We ran PBEsol on Al₃Hg₃S₃IBr₂ (space group P31m) (remark: doubtful) and found that its average high-frequency dielectric constant is 7.027 and its directionally averaged long-wavelength refractive index is 2.651.
We ran DD-r²SCANH+SOC on CuLu₃O₆ (space group P1̄) (+1% strain applied along the [100] axis) and found that its calculated E_g (direct) is 2.736 eV.
When cubic ReO3 (space group Pm-3m) (at 3 GPa) is calculated with SOGGA (remark: without LO-TO splitting), the highest-frequency Γ mode without LO–TO splitting is 751 1/cm.
When V2Pd (space group Fmmm) is calculated with rev-vdW-DF2, the atomic volume is 14 Å³/atom.
When w-boron nitride (space group P6₃mc) (+1.2% strain applied along the [112̄0] axis) is calculated with DD-r²SCANH, the calculated E_g (direct) is 10.67 eV. In the lab, BN (hexagonal (layered), P63/mmc) shows a smallest direct gap of 6.42 eV (film, 300 K, photocurrent excitation spectroscopy).
When CdBa₂Te₂F₂ (space group P4̄m2) is calculated with PBE0, the softest optical mode frequency at q = 0 (negative if unstable) is 50.60 1/cm.
When PdTeSe (space group Pmn2₁) is calculated with r²SCAN, the enthalpy of formation is -0.3 eV per atom.
When diindium sulfide (space group C2/m) is calculated with HSE06, the atomic volume is 26 Å³/atom.
When VTiZrO (space group Immm) is calculated with PET-OMat-S (machine-learned potential), the atomic volume is 15 Å³/atom.
We ran SevenNet-0 (machine-learned potential) on PdNb₂C (space group R3̄m) and found that its softest optical mode frequency at q = 0 (negative if unstable) is 92.97 1/cm.
When Sc2ZnGeO6 (space group R3) (+5.4% shear strain between [11-20] and [1-100]) is calculated with HSE06+BSE, the 589 nm refractive index with excitonic contributions included is 2.132.
When Ca2Ta2O7 (space group Fd-3m) (at 5 GPa) is calculated with PBEsol, the softest optical mode frequency at q = 0 (negative if unstable) is 53.76 1/cm, the average high-frequency dielectric constant is 4.942, the directionally averaged long-wavelength refractive index is 2.223 and the refractive index difference n_e − n_o is 0.000.
We ran PBEsol+D3(BJ) on delafossite AgInO2 (space group R-3m) (-0.8% biaxial strain in the (11-20) plane) and found that its total energy per atom referenced to zero strain is 1.492 meV/atom and its mean in-plane stress (negative in compression) is -2.069 GPa.
We ran r²SCAN on SnF3 (space group C2/m) and found that its calculated band gap is 0.9 eV.
When dimagnesium silicide (space group P6̄2m) is calculated with LDA, the calculated band gap is 0.0 eV. In experiments on Mg2Si (antifluorite, Fm-3m), the band gap is 0.77 eV (0 K).
We ran r²SCAN on HfIrCu (space group Cmcm) and found that its d_max from Ir to its first coordination shell is 3.108 Å.
We ran PBEsol on ZnLiNaSe₂ (space group P3m1) (remark: doubtful) and found that its average high-frequency dielectric constant is 5.815, its average lattice thermal conductivity at 300 K is 2.917 W m⁻¹ K⁻¹, its 300 K lattice thermal conductivity (LTC) transverse to the c axis is 3.698 W m⁻¹ K⁻¹, its κ_L,c(300 K) is 1.355 W m⁻¹ K⁻¹, its average lattice thermal conductivity of the isotopically pure crystal at 300 K is 2.971 W m⁻¹ K⁻¹ and its directionally averaged long-wavelength refractive index is 2.411.
We ran PET-OMAD-S (machine-learned potential) on MoCa₂O₅ (space group C2) and found that its atomic volume is 15 Å³/atom.
When GaAlAg₂S₃Te (space group P1) is calculated with r²SCAN0, the calculated band gap is 3.3 eV.
We ran PET-OMat-S (machine-learned potential) on TlIr₂Sc₃ (space group P4/mmm) and found that its max. Γ phonon freq. (computed cell) is 315.8 1/cm.
We ran PBEsol on Zn₅MgGeO₈ (space group Immm) and found that its static ε_r is 17.
When Y4Sn2N (space group I4/mmm) is calculated with r²SCAN+SOC, the atomic volume is 25 Å³/atom.
We ran r²SCAN on PbCa₃O₅ (space group P4̄3m) and found that its electron effective mass is 0.38 m0.
We ran r²SCAN on wurtzite beryllium monosulfide and found that its atomic volume is 14 Å³/atom.
When Sn₂Ge₃S₂Se₃ (space group R3m) (external pressure of 0.5 GPa) is calculated with r²SCAN, the softest optical mode frequency at q = 0 (negative if unstable) is 35.42 1/cm.
When luzonite-type Ga₃InP₄ is calculated with WC, the enthalpy of formation is -0.3 eV per atom.
When CaCo2SiGe (space group I4mm) is calculated with PBEsol, the electrical resistivity at 300 K is 13 micro-ohm cm.
We ran PET-OMat-S (machine-learned potential) on cobalt(II) metaphosphate (space group P3̄1m) (remark: not the ground state; without LO-TO splitting) and found that its highest-frequency Γ mode without LO–TO splitting is 851 1/cm.
We ran HSE06 on CrB-type niobium monoboride (space group Cmcm) and found that its softest optical mode frequency at q = 0 (negative if unstable) is 223.1 1/cm.
When β-cuprous mercuric iodide (space group I4̄2m) (-1.5% strain applied along the [001] axis) is calculated with HSE06, the unit cell dimension a is 6.206 Å, the unit-cell parameter c is 12.43 Å, the mass density is 5.796 g/cc, the mean nearest-neighbour (NN) spacing is 2.671 Å, the d_min(I–first shell) is 2.644 Å and the d_max from I to its first coordination shell is 2.829 Å. Measurements on unstrained Cu2HgI4 (I-42m) find a = 6.067, c = 12.227 Å (298 K, powder neutron diffraction). Measurements on unstrained Cu2HgI4 (tetragonal (red), I-42m) find a density of 6.116 g/cm³.
We ran PET-MAD-S 1.6 (machine-learned potential) on Ga₃Zn₂Ca (space group P6/mmm) and found that its atomic volume is 19 Å³/atom.
When MgZrIrTl (space group F-43m) is calculated with BLYP, the enthalpy of formation is -0.2 eV per atom.